Calculated properties

Task: estimate the HSE06 hybrid DFT result for AgCuAl<sub>2</sub>S<sub>4</sub> (space group #121) (at 10 gigapascals).
Answer: calculated minimum direct band gap 3.072 eV and hole effective mass m<sub>h</sub>* harmonically averaged over directions 0.598 m₀

Task: estimate the HSE12s result for Pb2Cd2SnSe5 (space group P-1) (at 1 GPa).
Answer: calculated minimum direct band gap 1.400 eV

Task: estimate the HSE06 hybrid DFT result for La<sub>6</sub>UO<sub>12</sub> (space group #148) (+1.5% (0001) biaxial strain).
Answer: calculated minimum direct band gap 3.748 eV and hole effective mass m<sub>h</sub>* harmonically averaged over directions 3.130 m₀

Q: What does HSE06+D3 give for C<sub>6</sub>H<sub>8</sub>N<sub>2</sub>O<sub>2</sub> (space group #14) (-1% (010) biaxial strain)?
A: The calculated minimum direct band gap is 3.321 eV, the E(ε) − E(0) is 0.390 meV per atom and the mean in-plane stress (negative in compression) is -0.326 GPa.

Task: estimate the CAM-B3LYP result for CsHgNO<sub>3</sub>Cl<sub>2</sub> (space group #194).
Answer: calculated minimum direct band gap 8.354 eV
Measurements on CsHgNO3Cl2 (P63/mmc) find a band gap of 3.1 eV.

Task: estimate the DD-r²SCANH result for Na<sub>2</sub>ZnSnCl<sub>6</sub> (space group #146).
Answer: calculated minimum direct band gap 5.115 eV

Q: What does HSE06@PBE give for ordered Ge<sub>0.125</sub>Si<sub>0.875</sub> (space group #8) (+1.6% (010) biaxial strain)?
A: The calculated minimum direct band gap is 1.426 eV.

Q: What does HSE06 hybrid DFT give for HfGeN2O (space group Cc)?
A: The calculated minimum direct band gap is 4.841 eV.

Task: estimate the GGA-PBEsol result for NiAs-type MgTe (under uniaxial strain of +2% in the [11-20] direction).
Answer: calculated minimum direct band gap 1.812 eV
Experimentally, unstrained MgTe (zincblende, F-43m) has a band gap of 3.4 eV (direct, low temperature).

Q: What does HISS give for Sn<sub>2</sub>SeO<sub>5</sub> (space group #114)?
A: The calculated minimum direct band gap is 4.592 eV.

Task: estimate the LDA+SOC result for CdSnCl<sub>6</sub> (space group #148) (in the CdRhCl<sub>6</sub> lattice).
Answer: calculated minimum direct band gap 1.962 eV

Task: estimate the M05 result for C6H16I2N2Pd (space group C2/c) (at 1 GPa).
Answer: calculated minimum direct band gap 3.499 eV

Q: What does GW (G₀W₀@r²SCAN) give for ordered Si<sub>0.5</sub>Sn<sub>0.5</sub> (space group #164) (under uniaxial strain of +2% in the [11-20] direction) (remark: doubtful)?
A: The calculated minimum direct band gap is 0.551 eV.

Task: estimate the HISS result for LiIrGe2O6 (space group R3).
Answer: calculated minimum direct band gap 3.353 eV

Task: estimate the DD-RSH-CAM result for C<sub>14</sub>H<sub>9</sub>I (space group #62) (at 6 gigapascals).
Answer: calculated minimum direct band gap 3.554 eV

Task: estimate the GGA-PBEsol result for ScAgHfSe<sub>4</sub> (space group #74) (remark: doubtful: the gap is so narrow that the bands may be crossed or inverted).
Answer: calculated minimum direct band gap 0.110 eV